We ran DFT (LDA) on strontium copper oxide (SrCu<sub>2</sub>O<sub>2</sub>) [I4<sub>1</sub>/amd] (-0.8% strain applied along the [110] axis) and found that its computed E<sub>g</sub>^dir is 1.628 eV. In experiments on unstrained SrCu2O2 (I41/amd), the band gap is 3.3 eV. When cesium rubidium bismuth fluoride (CsRb<sub>2</sub>BiF<sub>6</sub>) [R3] is calculated with DFT-HSE06, the a-axis lattice constant is 6.945 Å, the c-axis length is 17.37 Å, the ρ<sub>calc</sub> is 4.303 g/cm³ and the average distance from each atom to its closest neighbor is 2.439 Å. We ran DFT-r2SCAN on indium gallium aluminum oxide (InGa<sub>2</sub>AlO<sub>6</sub>) [P1] and found that its conduction-band effective mass is 0.27 mₑ. When C<sub>2</sub>SiTi [P-4m2] (-1% strain applied along the [110] axis) is calculated with TASK, the computed band gap E<sub>g</sub> is 1.24 eV.